[DD-r2SCANH with spin-orbit coupling] Rb3TaSe4 (Pnma): excess of the least direct gap over the band gap by DD-r2SCANH = 0.00 eV
[the study of adsorption in HSE06+D4 (starting from r2SCAN+rVV10's structures)] (1 1 4) AgIn3Sb2Te2 surface (P-4m2), slab: large: adsorption energy of H by HSE06+D4 = 0.68 eV
[DFT-PBEsol] Ta2V3Si (P63/mmc): shear modulus = 82 GPa, Young's modulus = 217 GPa
[r2SCAN+rVV10] Cu2CdGeS4 (I-42m): volume = 19.5 Å³ per atom; vs expt.: Cu2CdGeS4 (Pmn21): volume 19.85 Å³/atom (diffraction)
[DFT (r2SCAN)] ZrTa2C3 (Immm) (remark: 100% if the elements aren't told apart): share of the equilibrium shape on its main form of face = 66 %
[DFT (r2SCAN)] Zr3C2N (P-3m1): formation energy = -1.36 eV per atom
[hybrid DFT (HSE06)] Mg2Ge2As3P (C2): calculated least direct gap = 1.77 eV
[r2SCAN+rVV10] Ni (Fm-3m), nonmagnetic calculation: volume = 10.3 Å³ per atom; vs expt.: Ni (Fm-3m): volume 10.94 Å³/atom (293 K, diffraction)
[DFT (r2SCAN)] (0 0 1) Mg8Hg3ZrS12 surface (P1), a different cut: surface energy = 0.43 J/m²
[DFT (r2SCAN)] Ba3Lu4O9 (R32): shear modulus = 58 GPa, Young's modulus = 150 GPa
[DFT (r2SCAN)] Ca6Pd5 (I4/mmm), (001) surface: work function = 3.00 eV
[r2SCAN+U] PrMoO4 (C2/c) (remark: 4f moments left out): largest atomic moment = 0.48 μB, magnetisation = 0.00 T, lead of parallel spins over the best other order = -3 meV per magnetic atom